Calculated properties

Formula; Space group; Case; Method; Volume [Å³/atom]; experimental value
NbCu5; No. 167; -; r2SCAN meta-GGA; 12.7; -
AgCrSe2; No. 160; +1% biaxial strain in the (0001) plane; PBE+U; 22.4; unstrained AgCrSe2 (R3m): volume = 20.74 Å³/atom (300 K, diffraction)